Simulation summary

- 4Hb-TaS2 [P6_3/mmc, hexagonal], zinc replacing tantalum (Zn_Ta) (site 2 of 2), site fraction 1/12: rVV10 density of states within about 0.4 eV of the Fermi level 0.496 states/eV per atom
- beta-Li3TaO4, ruthenium replacing tantalum (Ru_Ta), site fraction 1/4: DFT (PBEsol) (remark: doubtful: differences from other cells or methods may come from unequal k-meshes, smearings or other settings) largest spin moment on one atom 1.564 μB
- La4SbP2Se [P2/m, monoclinic], neutral interstitial phosphorus (P_i), supercell size: 32 atoms, reference: pure elements: PET-OMAD-S (machine-learned potential) formation energy 0.32 eV
- ordered Mg0.5Cd0.5Se0.5Te0.5 (010) surface [Cc, monoclinic], d_slab = 17.6 Å: DFT (PBEsol) electron affinity 4.06 eV
- Sc4Zr5 [I4/mmm], (101) surface, 8.1 Å film: MGGAC work function 3.25 eV
- IrCo [P-3m1, trigonal]: HISS density of states within about 0.2 eV of the Fermi level 0.435 states/eV per atom, spin polarisation near the Fermi level 20.90 %, largest spin moment on one atom 2.321 μB
- BaMgS2, (001)-oriented film, thickness ≈ 9 Å, indices referred to the ordered cell, Pb substituted for the outermost Ba: hybrid DFT (HSE06) calculated band gap 2.27 eV
- L10 NbIr: DFT (PBEsol) volume 15.5 Å³/atom [experiment: volume 15.67 Å³/atom (diffraction)]
- WRhPtNi [I-4m2]: DFT (PBEsol) density of states within about 0.4 eV of the Fermi level 0.745 states/eV per atom
- NaLuPd6O8 [Pm-3, cubic], neutral palladium vacancy (V_Pd), supercell size: 32 atoms, reference: pure elements: r²SCAN+D3(BJ)-ATM formation energy 1.47 eV
- YPdGa2Al4 [P4/mmm, tetragonal], neutral interstitial yttrium (Y_i), supercell size: 32 atoms, reference: pure elements: DFT (r2SCAN) formation energy 2.77 eV
- Ga2Al2NP3 [Cm, monoclinic]: DFT (PBEsol) volume 17.4 Å³/atom
- ordered In0.2Al0.8As0.6Sb0.4 (010) surface [Imm2, orthorhombic], d_slab = 8.4 Å: hybrid DFT (HSE06) surface energy 0.64 J/m2
- PdCu3N [Pm-3m, cubic], carbon replacing nitrogen (C_N), site fraction 1/8: rev-vdW-DF2 density of states within about 0.4 eV of the Fermi level 0.137 states/eV per atom
- BaAl2Te4 (101) surface [P4/nbm, tetragonal], d_slab = 10.5 Å: DFT (r2SCAN) surface energy 0.46 J/m2
- PdFeOTe (100) surface [P4/nmm, tetragonal], d_slab = 5.8 Å: HISS magnetic moment 0.87 μB/atom
- CoPdNi6 [Cmmm, orthorhombic], copper replacing nickel (Cu_Ni) (site 3 of 3), site fraction 1/24: DFT (r2SCAN) lattice constant a 5.034 Å, lattice constant b 7.062 Å, lattice constant c 5.052 Å, mean distance from the doped site to its 12 nearest neighbours 2.510 Å, change in volume per atom 0.252 %
- LiBa2Sr2Bi3O12 [Fmmm, orthorhombic]: mBJ hole mass (harmonic mean over directions) 1.392 m_e
- LaTi2O6 [I-42m, tetragonal], strontium replacing lanthanum (Sr_La), site fraction 1/4: LAK (remark: doubtful: it includes the strain energy of another functional's geometry) substitution energy 3.51 eV
- BiI [P-1], neutral I vacancy (site 3 of 4), 32-atom cell: DFT-LDA net spin moment of the cell 0.995 μB, largest spin moment on one atom 0.508 μB
- CuAg3Sn2S4Se2 [P1]: PBE0 (remark: doubtful: it includes the strain energy of another functional's geometry) energy of mixing from Ag2SnS2Se and Cu2SnS2Se in the Cmc21 structure 4.294 meV/atom
- PuTa2Rh9 [P-3m1, trigonal]: DFT (r2SCAN) density of states within about 0.4 eV of the Fermi level 0.728 states/eV per atom, spin polarisation near the Fermi level 11.05 %, largest spin moment on one atom 3.964 μB
- VZrCN [R-3m, rhombohedral]: MACE-MPA-0 (machine-learned potential) shear modulus (Hill average) 91.24 GPa, Young's modulus (Hill average) 243.9 GPa, elastic constant C11 404.9 GPa, elastic constant C12 165.9 GPa, elastic constant C13 174.8 GPa, elastic constant C33 397.9 GPa
- La3Rh2C2N3 [I4/mmm, tetragonal], silicon replacing carbon (Si_C), site fraction 1/10: MACE-MPA-0 (machine-learned potential) substitution energy -2.64 eV